Computed values

r2SCAN gives Ge2 Mn2 Nd1 (I4/mmm, No. 139) (remark: 4f moments left out) a site magnetic moment (max.) of 3.64 Bohr magnetons, a volume magnetization μ_0M of 0.00 T, an unsigned degree of spin polarisation at E_F of 0.0 % and a magnetic energy difference ΔE = E_other − E_FM (lowest-energy other order) of -76 meV per magnetic atom. Experiment gives Ge2 Mn2 Nd1 (I4/mmm) an ordered moment of 2.7 μB (for Mn, 2 K, neutron diffraction) and a saturation moment per atom of 1.2 μB (ThCr2Si2 type, powder, 4.2 K, at 20 kOe, Faraday method).
HSE06 predicts that defect chalcopyrite ZnGa2Se4 (I-4) has a calculated band gap E_g of 2.52 eV. As measured, it has a band gap of 2.2 eV (defect chalcopyrite, 298 K, approximate).
r2SCAN gives Co1 Ge2 La1 (Cmcm, No. 63) a crystallographic density D_x of 7.42 g/cc and a density of states at the Fermi energy of 0.51 per eV per atom.
r2SCAN gives Nb2Ni21B6 (Fm-3m) a crystallographic density D_x of 8.68 g/cc, a formation energy ΔE_cp relative to the most competing phases of -2 meV atom⁻¹, an E_coh of 5.40 eV/atom and a density of states at the Fermi energy of 0.63 per eV per atom.